First-principles data

rock-salt NaCl | optB88-vdW | formation energy -2.08 eV/atom; vs experiment: formation enthalpy = -411 kJ/mol (298 K, bomb calorimetry)
Cd1 Cs1 Te3 Tm1 (Cmcm, orthorhombic) | r²SCAN+D3 | formation energy -1.28 eV/atom
Ag1 Hf1 (P4/nmm, tetragonal) | r²SCAN+D3 | formation energy -0.12 eV/atom
spinel Yb2CdS4 | vdW-DF2 | formation energy -1.51 eV/atom
Ge2 Na2 Se6 Zn1 (I4/mcm, tetragonal) | r2SCAN meta-GGA | formation energy -0.73 eV/atom
A15 V3Ga | r²SCAN+D4 | formation energy -0.25 eV/atom
CaMn2O4 marokite | RPBE | formation energy -1.99 eV/atom
Au2 Nb1 (P6/mmm, hexagonal) | HSE06 hybrid DFT | formation energy -0.14 eV/atom
beta-BeI2 | r2SCAN meta-GGA | formation energy -0.67 eV/atom; vs experiment: BeI2 (phase not stated): formation enthalpy = -192.5 kJ/mol (298.15 K)
cubic KNbO3 | vdW-DF-cx | formation energy -2.66 eV/atom; vs experiment: KNbO3 (orthorhombic perovskite, Amm2): formation enthalpy = -1336 kJ/mol, or -2.769 eV/atom (powder, 298 K, oxide melt solution calorimetry with thermochemical cycle)
Cu1 La1 O1 S1 (P4/nmm, tetragonal) | revTPSS | formation energy -2.06 eV/atom
B11 TiAu (P4/nmm, tetragonal) | HSE06 hybrid DFT | formation energy -0.42 eV/atom
antifluorite Na2Te | r2SCAN meta-GGA | formation energy -1.12 eV/atom; vs experiment: formation enthalpy = -351.3 kJ/mol (298 K)
Cs1 Cu1 S6 (P-1, triclinic) | r²SCAN-L | formation energy -0.39 eV/atom
C1 O3 Rb2 (P21/c, monoclinic) | r²SCAN+D3 | formation energy -1.92 eV/atom; vs experiment: formation enthalpy = -269.6 kcal/mol (298 K)
double perovskite Cs2NaBiCl6 | rev-vdW-DF2 | formation energy -1.79 eV/atom